Ca2PdAu3Al2 (P3m1)
functional: MACE-MPA-0 (machine-learned potential)
bulk elastic modulus: 48 GPa

HgMgS2 (R3m)
functional: PBEsol
remark: doubtful
mean clamped-ion dielectric constant: 6.987
mean long-wavelength refractive index: 2.643

C7H3F2N (P2_1/m), at 2 GPa
functional: HSE06+D3(BJ)
remark: doubtful
mh* (harmonic average over directions): 2.363 m_e

Sr4Hf4O11 (Amm2), fixed Sr4Ti4O11 cell
functional: r2SCAN
50th-percentile optical transition energy: 8.352 eV

TaWMo2C4 (P3m1), at 1.5 GPa
functional: MACE-MPA-0 (machine-learned potential)
mean atomic volume: 11 Å3/atom

LiLa2FeO6 (R-3), under uniaxial strain of +1.5% in the [0001] direction, other dimensions fixed
functional: mBJ
remark: not the ground state
highest spin moment of any atom: 2.415 μ_B

YGa3 (Pm-3m)
functional: PBEsol
min. optical phonon freq. at Γ (imag. as negative): 90.67 cm⁻¹

Cs2NaZnF6 (Fm-3m), biaxial ε∥ = -1%, (111) plane
functional: r2SCAN+SOC
remark: doubtful: the average over energy may be far from the value at the Fermi level itself, and can even change the other way
density of electronic states g(E) within roughly 0.2 eV on either side of the Fermi level: 0.917 states/eV per atom

URh2Si2 (Fmmm), biaxial ε∥ = +1.5%, (110) plane
functional: PBEsol
density of electronic states g(E) within roughly 0.4 eV on either side of the Fermi level: 1.543 states/eV per atom
highest spin moment of any atom: 1.735 μ_B
total energy per atom referenced to zero strain: 9.610 meV atom⁻¹
average in-plane stress (tensile positive): 6.113 GPa
measured: unstrained URh2Si2 (ThCr2Si2 type, I4/mmm): ordered moment 1.95 μB (for U)

H2InCl5 (P1)
functional: LDA
remark: doubtful: it includes the strain energy of another functional's geometry
E_f: -0.9 eV/atom

calcium orthostannate (Pbam), biaxial ε∥ = +3%, (010) plane
functional: PBEsol
average electron effective mass: 0.35 m_e

Sr2Pt4Si3 (I-4m2)
functional: LAK
n(193 nm): 1.448
193 nm extinction coefficient: 1.572

Sc4AlN5 (I4/m)
functional: MACE-MPA-0 (machine-learned potential)
min. optical phonon freq. at Γ (imag. as negative): 102.2 cm⁻¹

TaCo4Al5 (P4/mmm)
functional: r2SCAN
bulk elastic modulus: 190 GPa

Ti5Al2C3 MAX phase, biaxial ε∥ = +1%, (11-20) plane
functional: r2SCAN
lattice strain Δd/d0 of the (11-20) planes: -0.383 %

SNF3 (Pnma)
functional: r2SCAN+D3(BJ)
unit-cell edge length a: 7.007 angstrom
unit-cell parameter b: 6.023 angstrom
unit cell dimension c: 6.736 angstrom
D_calc: 2.408 g/cm3
⟨dNN⟩: 1.500 angstrom

Zr2WAl (P4/mmm)
functional: PBEsol
C13: 102.2 GPa
C33: 178.8 GPa
C44: 66.94 GPa
Hill-averaged Poisson ratio: 0.308
vL (polycrystal): 4.983 km/s
vt (polycrystal): 2.626 km/s

hexagonal palladium silicide, uniaxial [11-20] strain of +1.5%
functional: PBEsol
calculated electronic band gap: 0.0 eV
measured: unstrained Pd2Si (P-62m): band gap 0 eV (a metal, no gap)

GaS (Pnnm)
functional: PBEsol
D_calc: 4.216 g/cm3
⟨dNN⟩: 2.326 angstrom
unit-cell edge length a: 4.601 angstrom
unit-cell parameter b: 9.582 angstrom
unit cell dimension c: 3.637 angstrom
mean distance between the gallium site and the 4 closest atoms: 2.371 angstrom
measured: GaS (hexagonal, P63/mmc): density 3.75 g/cm³

platinum carbide (R-3m)
functional: SevenNet-l3i5 (machine-learned potential)
remark: doubtful: it includes the strain energy of another functional's geometry
E_f: 1.0 eV/atom

TiV2Fe (Immm)
functional: PBEsol
mean atomic volume: 13 Å3/atom

InGa5B2P8 (R3m), -1.6% uniaxial strain along [0001]
functional: HSE06
calculated electronic band gap: 0.8 eV

thortveitite-type indium germanate, biaxial ε∥ = -3.6%, (100) plane
functional: HSE06
mean atomic volume: 12 Å3/atom
measured: unstrained In2Ge2O7 (C2/m): volume 12.54 Å³/atom (diffraction)

zinc-blende AlAs (F-43m)
functional: AM05
mh* (harmonic average over directions): 0.237 m_e

In3VO4 (Imm2)
functional: r2SCAN
mean atomic volume: 18 Å3/atom

RbAmO2F2 (R-3m), +1.5% biaxial strain in the (11-20) plane
functional: PBEsol
highest spin moment of any atom: 3.402 μ_B
total energy per atom referenced to zero strain: 1.692 meV atom⁻¹
average in-plane stress (tensile positive): 1.039 GPa

AgCdAlTe3 (Cm)
functional: HSE06
calculated direct band gap: 1.294 eV

Cu6SiGe (Pmm2)
functional: WC
density of electronic states g(E) within roughly 0.2 eV on either side of the Fermi level: 0.271 states/eV per atom

TaCo (Pm-3m)
functional: MS2
remark: not the ground state
net magnetization: 0.9 μB/atom

A15 Cr3Ge, uniaxial [111] strain of +1%
functional: SCAN
mean atomic volume: 12 Å3/atom

Fe3Co4Sn (P4/mmm)
functional: LDA (VWN)
net magnetization: 1.7 μB/atom

Sc2BC2 (I4/mmm), biaxial ε∥ = -0.75%, (001) plane
functional: PBEsol
min. optical phonon freq. at Γ (imag. as negative): 213.9 cm⁻¹